First-principles data

OsNO2F6 (Cmmm), under an applied pressure of 6 GPa by CHGNet 0.3.0+D3(BJ) (machine-learned potential) → volume 11.2 Å³ per atom
rhombohedral cadmium metastannate by vdW-DF → volume 14.3 Å³ per atom
SrLi2GeS2Se2 (C2), biaxially strained by -1% in the (001) plane by MS0 → volume 22.5 Å³ per atom
CaYC4 (Cmmm) by HSEsol → volume 14.1 Å³ per atom
scheelite-type barium tungstate by PBE0+SOC → volume 16.9 Å³ per atom
SrAuBi (I41md) by r²SCAN → volume 31.0 Å³ per atom [lab value: SrAuBi (P63/mmc): volume = 28.80 Å³/atom (diffraction)]
AgCu2SbTe4 (I-42m), biaxially strained by -1.5% in the (110) plane by r2SCAN+D3(BJ) → volume 28.5 Å³ per atom
WNi6Zn (P4/mmm), biaxially strained by +2% in the (001) plane by r2SCAN+rVV10 → volume 11.3 Å³ per atom
L12 AlCu3 (Pm-3m) by optB88-vdW → volume 12.5 Å³ per atom
SrH2PbO2BrCl (Cm) by r²SCAN → volume 18.8 Å³ per atom
YRuSi (P4/nmm) by PET-OMat-S (machine-learned potential) → volume 19.4 Å³ per atom
AlB2N2P (I-4m2), uniaxial [001] strain of +3% by GGA-PBEsol → volume 9.4 Å³ per atom